PBEsol gives RhAuCu4 [Pmmm] a calculated band-gap energy of 0.00 eV.
r²SCAN+rVV10 gives MoNb3Se2Te6 [P3m1] ([1-100] axis strained uniaxially by -0.5%) a cell parameter a of 3.579 Å, a c of 27.53 Å, a crystal density of 7.035 g/cm3, a mean nearest-neighbor separation of 2.729 Å, a shortest bond length from Te to its first coordination sphere of 2.725 Å and a maximum first-shell bond length around tellurium of 2.788 Å.
r²SCAN+D3(BJ) predicts that C6H8N10O10 [P-1] (-1.6% (010) biaxial strain) has an atomic volume of 9.7 Å^3/atom. In the lab, unstrained C6H8N10O10 (P-1) shows a volume of 10.11 Å³/atom (173 K, diffraction).
PET-OMat-S (machine-learned potential) predicts that Ru5NbC4 [P4/mmm] has an atomic volume of 11.0 Å^3/atom.
r2SCAN predicts that Nb15Co [Cmmm] (-1.6% uniaxial strain along [010]) has an atomic volume of 17.4 Å^3/atom.
PET-OMat-S (machine-learned potential) predicts that In4BP2Sb3 [C2] has a formation energy of 0.32 eV atom⁻¹.
PBEsol gives Gd2Fe2O3Se2 [I4/mmm] a formation energy of -1.95 eV atom⁻¹.
HSE06 gives chalcopyrite CuBSe2 (-1.5% (001) biaxial strain) a calculated minimum vertical band gap of 2.531 eV, a median optical transition energy of 6.329 eV, an energy relative to the unstrained structure of 3.898 meV atom⁻¹ and an average in-plane stress (σ_xx + σ_yy)/2 (tensile > 0) of -2.117 GPa.